formula & symmetry & observed & method & mean atomic volume [Å3/atom] \\
\hline
MgPd5Al6 & Cmmm & - & r²SCAN & 14.7 \\
orthorhombic CaYCuS$_3$ & Pnma & - & r²SCAN & 20.6 \\
tetragonal CuMg$_{30}$MnO$_{32}$ & P4/mmm & - & r2SCAN+U & 9.4 \\
cubic ScRh$_2$In & Fm$\bar{3}$m & - & r²SCAN & 16.3 \\
tetragonal Ca$_3$ScAu$_4$ & P4/mmm & - & r²SCAN & 22.3 \\
Ba6RhAg & R-3 & - & r²SCAN & 51.9 \\
La2RhCu3Sb4 & P-4m2 & - & r²SCAN & 21.9 \\
trigonal CaAu$_2$ZnGa$_2$ & P$\bar{3}$m1 & - & r²SCAN & 19.4 \\
RbMnTc2O8 & P-3 & - & r²SCAN & 17.1 \\
Pd4Pt2Cu3 & C2/m & - & r²SCAN & 13.9 \\
tetragonal RaCuSF & P4/nmm & - & r²SCAN & 20.2 \\
orthorhombic H$_5$BNCl & Cmc2$_1$ & volume 10.29 Å³/atom (150 K, diffraction) & r2SCAN+rVV10 & 9.7 \\
tetragonal Ga$_3$Ge & P4/mmm & - & r²SCAN & 18.3 \\
orthorhombic CaNi$_2$Al$_{10}$ & Cmcm & - & r²SCAN & 15.7 \\
trigonal NaBaAgH$_4$ & P3m1 & - & r²SCAN & 15.5 \\
trigonal CsRbZn$_2$Sb$_2$ & P$\bar{3}$m1 & - & r2SCAN+rVV10 & 34.3 \\